Calculated properties

hybrid DFT (HSE06) run on BaBi2O4 (R-3m) finished: calculated band gap E_g = 3.2 eV
DFT (r2SCAN) run on Nd2Zn5Pb (Cmcm) finished: ω_p = 2.97 eV, rms band velocity at the Fermi level = 4.28 ×10⁵ m/s, ρ_0λ product = 26.5 ×10⁻¹⁶ Ω m², minimum plasma frequency = 1.79 eV, ω_p,max = 4.06 eV, ρ_0λ along the best axis = 14.5 ×10⁻¹⁶ Ω m²
DFT (r2SCAN) run on trigonal ScCuBeP2 (P3m1) finished: optical reflectivity R at 450 nm = 39 %, optical reflectivity R at 550 nm = 44 %, optical reflectivity R at 633 nm = 46 %, optical reflectivity R at 650 nm = 46 %
DFT (r2SCAN) run on AgMg5S6 (C2/m) finished: absorption cross section per unit volume of a small sphere in water from 400 to 700 nm = 5.4 μm²/μm³, absorption cross section per unit volume of a small sphere in water from 700 to 1350 nm = 9.9 μm²/μm³
hybrid DFT (HSE06) run on tetragonal Cs2UTeI5 (I4mm) finished: largest absolute integrated magnetization in any U atomic sphere = 1.66 Bohr magnetons, largest absolute integrated magnetization in any Te atomic sphere = 0.23 Bohr magnetons
DFT (r2SCAN) run on Zr2Rh3In2 (R-3m) finished: mean net atomic charge of Zr from Bader analysis = 1.67 e, mean net atomic charge of Rh from Bader analysis = -1.27 e, mean net atomic charge of In from Bader analysis = 0.25 e
r2SCAN+rVV10 run on rhombohedral TaSe2 (R-3m) finished: wavelength of the dip in reflectivity = 410 nm, reflectance R(λ_dip) = 20 %
DFT (r2SCAN) run on orthorhombic La2Zn (Cmcm) finished: bare intraband plasma frequency ħω_p = 3.00 eV, lowest of the three principal unscreened plasma energies = 2.65 eV, lowest plasmon energy = 11.24 eV, quasi-static Q_LSPR (−ε_1/ε_2) at 633 nm = 0.52, percentage of solar radiation absorbed by an opaque slab = 34 %, T_vis of a 10 nm film = 21 %
DFT (r2SCAN) run on tetragonal ScMoGe (P4/nmm) finished: resistivity–mean free path product along the worst axis = 19.1 ×10⁻¹⁶ Ω m²
GW (G₀W₀@r2SCAN) run on CoMnO3 (R-3) finished: calculated direct band gap = 1.20 eV, calculated E_g (with SOC) = 1.18 eV, separation of the spin-resolved valence band edges E_v↑ and E_v↓ = 1.12 eV, CBM splitting between the two spin channels = 0.34 eV, spectral weight of the quasiparticle peak at the VBM = 0.60, quasiparticle renormalization factor Z at the CBM = 0.63
DFT (r2SCAN) run on Ba2ScNbS6 (R-3m) finished: mean net atomic charge of Ba from Bader analysis = 1.58 e, mean net atomic charge of Sc from Bader analysis = 1.83 e, mean net atomic charge of Nb from Bader analysis = 2.10 e, mean net atomic charge of S from Bader analysis = -1.18 e
DFT (r2SCAN) run on orthorhombic Bi2CdGeO6 (Pbcn) finished: Bader volume averaged over Bi sites = 20.0 Å^3, Bader volume averaged over Cd sites = 15.3 Å^3, Bader volume averaged over Ge sites = 7.9 Å^3, Bader volume averaged over O sites = 14.4 Å^3
DFT (r2SCAN) run on MoMn8Ru3 (P3m1) finished: Mo 4d electron count per atom (filled states) = 5.4, occupied Mo 4d band center relative to the Fermi level = -2.44 eV, Mn 3d electron count per atom (filled states) = 5.7, occupied Mn 3d band center relative to the Fermi level = -2.85 eV, Ru 4d electron count per atom (filled states) = 7.4, occupied Ru 4d band center relative to the Fermi level = -2.65 eV
r2SCAN + SOC run on V3Cr2Ga2 (C2/m) finished: magnetic anisotropy constant K = 0.087 MJ/m³, MAE = 0.010 meV per magnetic atom
hybrid DFT (HSE06) run on monoclinic RbGeCl3 (P21/m) finished: calculated band gap E_g = 4.6 eV [experimental value: optical gap 3.9 eV (powder, UV-visible absorption edge)]
DFT (r2SCAN) run on tetragonal Sc2Mg2Hf (I4/mmm) finished: elastic stiffness C11 = 120 GPa, elastic stiffness C12 = 10.2 GPa, elastic stiffness C13 = 44.5 GPa, elastic stiffness C33 = 79.1 GPa, elastic stiffness C44 = 66.1 GPa, elastic stiffness C66 = 17.7 GPa